First-principles data

According to DFT-HSE06, Zr$_{2}$CO (No. 166) (at 6 GPa) has a density of states within about 0.2 eV of the Fermi level of 0.231 states/eV per atom and a mean Fermi velocity of 7.776 10⁵ m/s.

According to AM05, Co$_{2}$NiSn$_{2}$ (No. 160) has a density of states within about 0.2 eV of the Fermi level of 0.734 states/eV per atom.

At the rVV10 level, Rb2Cd2H4ClF (I4/mmm) shows a density of states within about 0.2 eV of the Fermi level of 0.071 states/eV per atom, a shear modulus (Hill average) of 19.20 GPa, a Young's modulus (Hill average) of 49.36 GPa, an elastic constant C11 of 100.6 GPa, an elastic constant C12 of 11.74 GPa and an elastic constant C13 of 16.66 GPa.

At the HSE03 level, PdNi2Zn (P4/mmm) shows a density of states within about 0.2 eV of the Fermi level of 0.275 states/eV per atom, a spin polarisation near the Fermi level of -36.37 % and a largest spin moment on one atom of 0.919 μB.

At the LDA (VWN) level, HfZr$_{2}$CN$_{2}$ (No. 71) shows a density of states within about 0.2 eV of the Fermi level of 0.274 states/eV per atom.

According to DFT-r2SCAN, Zr$_{6}$RhSn (No. 200) has a density of states within about 0.2 eV of the Fermi level of 1.223 states/eV per atom.

According to DFT-HSE06, MgZr (P-3m1) has a density of states within about 0.2 eV of the Fermi level of 0.498 states/eV per atom.

According to TPSS, CaLuTeSe (No. 160) has a density of states within about 0.2 eV of the Fermi level of 0.380 states/eV per atom and a mean Fermi velocity of 5.925 10⁵ m/s.

At the DFT (LDA) level, BaZn$_{3}$In (No. 107) shows a density of states within about 0.2 eV of the Fermi level of 0.608 states/eV per atom.

At the DFT (LDA) level, Nb$_{2}$CrMn (No. 225) shows a density of states within about 0.2 eV of the Fermi level of 0.778 states/eV per atom.

At the DFT (LDA) level, Ga$_{3}$AlAs$_{2}$Bi$_{2}$ (No. 156) (using the Ga$_{3}$AlAs$_{2}$Sb$_{2}$ cell parameters) shows a density of states within about 0.2 eV of the Fermi level of 0.124 states/eV per atom.

At the DFT-r2SCAN level, RbVSe2 (I-4m2) shows a density of states within about 0.2 eV of the Fermi level of 0.287 states/eV per atom, a mean Fermi velocity of 2.886 10⁵ m/s, a spin polarisation near the Fermi level of 100 %, a shear modulus (Hill average) of 15.85 GPa, a Young's modulus (Hill average) of 41.00 GPa and an elastic constant C11 of 64.59 GPa.

At the LDA (VWN) level, Zr2MoPd (P4/mmm) shows a density of states within about 0.2 eV of the Fermi level of 0.666 states/eV per atom and a mean Fermi velocity of 3.667 10⁵ m/s.

According to HISS, Ba$_{2}$Pd$_{2}$SiGe$_{5}$ (No. 38) (applied [010]–[100] shear of +2.4%) has a density of states within about 0.2 eV of the Fermi level of 0.293 states/eV per atom, an energy relative to the unstrained cell of 0.619 meV/atom and a shear stress of 0.490 GPa.

At the DFT (LDA) level, rhombohedral lanthanum ferrite (at 7.5 GPa) shows a density of states within about 0.2 eV of the Fermi level of 0.661 states/eV per atom, a spin polarisation near the Fermi level of -66.30 % and a largest spin moment on one atom of 2.527 μB. In experiments on LaFeO3 (Pnma) at ambient pressure, the ordered moment is 4.4 μB (for Fe, 110 K, neutron powder diffraction).

At the DFT-PBEsol level, LaPdMnGe$_{2}$ (No. 119) (at 5 GPa) shows a density of states within about 0.2 eV of the Fermi level of 0.544 states/eV per atom, a spin polarisation near the Fermi level of -0.87 % and a largest spin moment on one atom of 3.243 μB.